orthorhombic ordered Sn₀.₅Ge₀.₅O₂ (Cmmm), substitutional vanadium on the Ge site, 1 in 4 by PBEsol -> total magnetic moment per cell 1 μB, maximum atom-resolved spin moment 0.944 μB
trigonal InGaAlAs₃ (P3m1), (112̄0)-oriented surface, 4.1 Å film by LDA -> valence band maximum below the vacuum level 5.51 eV
rhombohedral WSSe (R3m), 2D form, 2 layers by PBE0@PBE -> calculated VBM–CBM gap 2.23 eV [experiment: WSSe (R3m): optical gap = 1.77 eV (film, 1 layer, 295 K, micro-photoluminescence peak)]
trigonal ordered WSe₁.₂₅Te₀.₇₅ (P3m1) by PBE+D3(BJ) -> elastic stiffness constant C13 14.44 GPa, elastic stiffness constant C33 71.18 GPa, elastic stiffness constant C44 25.45 GPa, Poisson's ratio (Voigt–Reuss–Hill average) 0.184
α-strontium disilicide by PET-MAD-S 1.6 (machine-learned potential) -> G_VRH 25.42 GPa, polycrystalline Young's modulus (Hill) 66.91 GPa, elastic stiffness constant C11 77.18 GPa, elastic stiffness constant C12 52.35 GPa, elastic stiffness constant C44 40.91 GPa, Poisson's ratio (Voigt–Reuss–Hill average) 0.316
hexagonal Mn₂P (dimanganese phosphide) (P6̄2m) by LDA -> electronic density of states near the Fermi level (within about 0.4 eV) 0.852 states/eV per atom, spin polarisation near the Fermi level 28.60 %, maximum atom-resolved spin moment 2.734 μB [experiment: ordered moment = 0.02 μB (hexagonal, for Mn, 4.2 K, Mn I site)]
Ga2SeS, sheet by LDA -> highest zone-center phonon frequency of the computed cell 346.5 cm⁻¹
monoclinic copper difluoride, (010)-oriented surface, 9.3 Å film by PBEsol -> electron work function 7.26 eV
YNbO4 (P2/c) by vdW-DF-cx -> calculated smallest direct gap 3.691 eV [experiment: YNbO4 (monoclinic fergusonite, C2/c): band gap = 4.55 eV (powder, UV-vis diffuse reflectance)]
monoclinic ordered Mg₀.₈Zn₀.₂O (C2/m), (100)-oriented surface, 8.6 Å film by PBEsol -> valence band maximum below the vacuum level 4.34 eV
AlN (aluminium nitride), (110) thin film, about 9 Å thick, with Ga for the outermost Al by PBEsol -> electron affinity (EA) 4.23 eV
rhombohedral MnNiTi₂O₆ (R3), neutral missing Mn atom (v(Mn)), 40-atom cell, from the pure elements by revPBE (remark: doubtful: it includes the strain energy of another functional's geometry) -> formation enthalpy 2.62 eV
InAlAsSb (R3m), (11-20) surface, 8.6 Å film by PBEsol -> ⟨d_NN⟩ 2.567 angstrom, z_max − z_min of the slab's atomic positions 7.667 angstrom, smallest interatomic separation 2.463 angstrom
GeSi3O8 (Cmmm), neutral Ge-on-Si antisite (site 1 of 2), 24-atom cell, from the pure elements by r2SCAN (remark: doubtful: it includes the strain energy of another functional's geometry) -> formation enthalpy 3.11 eV
ZrGeO₄ (zirconium orthogermanate), (001) thin film, about 10 Å thick, with S for the outermost O by PBEsol -> calculated VBM–CBM gap 1.11 eV
CdZnAl3GaO8 (R3m) by LDA -> formation energy -2.73 eV/atom
Pt2GeSi (Pmn21), (100) surface, 5.5 Å film by PBE -> electronic density of states near the Fermi level (within about 0.2 eV) 0.474 states/eV per atom
trigonal Ge₅Si (P3m1), substitutional In on the Si site (In(Si)), 1 in 4 by MACE-MPA-0+D3(BJ) (machine-learned potential) -> substitution energy 0.69 eV
monoclinic MgZn₂CdO₄ (Pm) by PBEsol+D3 (remark: doubtful: it includes the strain energy of another functional's geometry) -> formation energy -1.65 eV/atom
TaAsP (C2/m), (100) surface, 8.0 Å film by PBE -> electron work function 4.91 eV
rhombohedral AlCu (R3̄m) by PBEsol -> electronic density of states near the Fermi level (within about 0.2 eV) 0.308 states/eV per atom, ⟨v_F⟩ 9.603 10⁵ m/s
rhombohedral Co₃Sn₂S₂ (R3̄m) by PBE (remark: doubtful: it includes the strain energy of another functional's geometry) -> formation energy -0.33 eV/atom
trigonal ordered Sn₀.₁₂₅Ge₀.₂₅Si₀.₆₂₅ (P3m1), substitutional Al on the Ge site (Al(Ge)) (next to 1 Ge and 3 Si), 1 in 8 by LDA -> electronic density of states near the Fermi level (within about 0.4 eV) 0.100 states/eV per atom
monoclinic BiSb₃Se₄Te₂ (Pm), 2D form, 1 layer by PET-OMAD-S+D3(BJ) (machine-learned potential) -> formation energy -0.08 eV/atom